DFT results

Within AM05, Co2Ni2GeSi3 [Amm2] is found to have a density of electronic states g(E) within roughly 0.4 eV on either side of the Fermi level of 0.497 states/eV per atom, a near-EF spin polarization of -10.48 % and a largest on-site spin moment of 0.205 μB.

Within DFT (PBEsol), MgCN2 [C2/m] is found to have a unit cell dimension a of 5.638 angstrom, a lattice parameter b of 3.255 angstrom, a c-axis lattice parameter of 5.079 angstrom, a density of 2.468 g/cc, an average nearest-neighbor distance ⟨dNN⟩ of 1.471 angstrom and an average nearest-neighbor distance around Mg (CN = 6) of 2.192 angstrom.

Within PBE+D3(BJ), Fe substituting for Ga (site 4 of 4) in Ga4Se3S [P3m1] (under +2% of biaxial strain in the (0001) plane, 1 in 16) is found to have a unit cell dimension a of 3.813 angstrom, a c-axis lattice parameter of 15.32 angstrom, an average distance from the dopant site to its 4 nearest neighbors of 2.382 angstrom and a relative variation of the volume per atom of -1.438 %.

Within PBEsol+SOC, the (0001) face of Ru (8.6 Å film) (remark: doubtful: it includes the strain energy of another functional's geometry) is found to have a surface formation energy of 3.07 J/m2.

Within DFT (PBEsol), the (100) surface of Pt2GeSi [Pmn21] (5.5 Å film) is found to have a WF of 4.87 eV.

In6PNAs2Sb2 [Cm] was studied in vdW-DF, where its calculated energy band gap equals 0.00 eV.

Within DFT (LDA), a free-standing 2D crystal of BiAs2Sb3Se4Te5 (remark: doubtful) is found to have an electron affinity of 4.56 eV.

V5S4 [I4/m] was studied in DFT (PBE), where its density of electronic states g(E) within roughly 0.4 eV on either side of the Fermi level equals 0.644 states/eV per atom.

The (100) face of Pb2SnSe2Te [Imm2] (8.7 Å film) was studied in DFT (r2SCAN), where its E_vac − E_VBM equals 4.55 eV.

Within PBE+D3, a neutral vacant arsenic site in KZnAs [P63/mmc] (24-atom cell, from the pure elements) (remark: doubtful: it includes the strain energy of another functional's geometry) is found to have an E_f of 3.09 eV.

Within DFT (LDA), Zr2CoP [P21/m] is found to have a density of electronic states g(E) within roughly 0.2 eV on either side of the Fermi level of 0.858 states/eV per atom.

The (010) face of GeSi2N4 [P21/m] (5.9 Å film) was studied in HSE06@PBE, where its calculated energy band gap equals 2.96 eV.

GeBiSbTe4 [R3m] was studied in rev-vdW-DF2 (remark: without LO-TO splitting), where its maximum zone-center phonon frequency (no LO-TO splitting) equals 161 cm-1.

Within DFT (PBEsol), In substituting for Zn in LiZnSb [Cmc21] (1 in 8) (remark: doubtful) is found to have an energy of substitution of 0.89 eV.

Be3ZnSTe3 [R3m] was studied in PBEsol+D3(BJ)+U, where its atomic volume equals 20.5 A^3/atom.

Ta substituting for Cr in CrSi2 [I4/mmm] (1 in 9) was studied in DFT (PBEsol), where its energy of substitution equals 0.75 eV.

LaGa2 [P6/mmm] was studied in LDA+SOC, where its density of electronic states g(E) within roughly 0.2 eV on either side of the Fermi level equals 0.565 states/eV per atom and its average vF equals 4.562 10⁵ m/s.

Within rev-vdW-DF2, a free-standing 2D crystal of ordered GeS0.5Se0.5 [Pmc21] (2 layers) is found to have an average nearest-neighbor distance ⟨dNN⟩ of 2.480 angstrom, a thickness between the outermost atoms of 7.998 angstrom and an average spacing between adjacent layers of 5.370 angstrom.

Within DFT (LDA), ordered Ca0.75Sr0.25 [Pm-3m] (remark: doubtful) is found to have an average vF of 2.644 10⁵ m/s.

Within DFT (LDA), the (100) face of GeSiN2O [P21] (4.8 Å film) (remark: doubtful: it includes the strain energy of another functional's geometry) is found to have a surface formation energy of 1.80 J/m2.

Within DFT (PBEsol), Cu2InAlO4 [P-3m1] is found to have a ΔEf of -1.55 eV per atom.

LiNiP2O7 [C2] was studied in r2SCAN+rVV10, where its density of electronic states g(E) within roughly 0.4 eV on either side of the Fermi level equals 0.236 states/eV per atom, its near-EF spin polarization equals 19.49 % and its largest on-site spin moment equals 0.979 μB.

Within DFT (PBEsol), delafossite PdCoO2 [R-3m] (remark: doubtful) is found to have a density of electronic states g(E) within roughly 0.2 eV on either side of the Fermi level of 0.154 states/eV per atom.

Within DFT (PBEsol), ZrW6 [Fmmm] is found to have a density of electronic states g(E) within roughly 0.4 eV on either side of the Fermi level of 0.556 states/eV per atom.

Within DFT (PBEsol), the (0001) face of LuF3 [P-3c1] (6.8 Å film) is found to have a surface formation energy of 0.53 J/m2.

The (100) face of ordered ZnS0.6Te0.4 [C2] (13.4 Å film) was studied in DFT (PBE), where its E_vac − E_VBM equals 5.21 eV.

The (010) surface of Ag2CuSn [P21/m] (9.1 Å film) was studied in DFT (PBEsol) (remark: doubtful: the k-mesh, or the interpolation on it, may be too coarse), where its density of electronic states g(E) within roughly 0.2 eV on either side of the Fermi level equals 0.276 states/eV per atom.

An aluminum atom occupying a tin lattice site in a sheet of ordered Sn0.5Ge0.5S (25% Al) was studied in PW91 (remark: doubtful), where its E_vac − E_VBM equals 4.56 eV.

Within DFT (PBEsol), an antimony atom occupying a tellurium lattice site (site 2 of 3) in Pt4S2Se3Te3 [P3m1] (1 in 9) (remark: doubtful: it includes the strain energy of another functional's geometry) is found to have an energy of substitution of -0.19 eV.

Within DFT (r2SCAN), a nitrogen atom occupying a sulfur lattice site in pyrite-type OsS2 [Pa-3] (1 in 32) is found to have an energy of substitution of 3.47 eV.

Within DFT (r2SCAN), Co substituting for Ga (site 1 of 2) in InGa2AlO6 [Cm] (1 in 6) (remark: doubtful: it includes the strain energy of another functional's geometry) is found to have an energy of substitution of 2.73 eV.

Within DFT (PBE), orthorhombic PtGe (remark: doubtful: it includes the strain energy of another functional's geometry) is found to have a ΔEf of -0.45 eV per atom. Measurements on it find a formation enthalpy of -90.79 kJ/mol (direct synthesis calorimetry).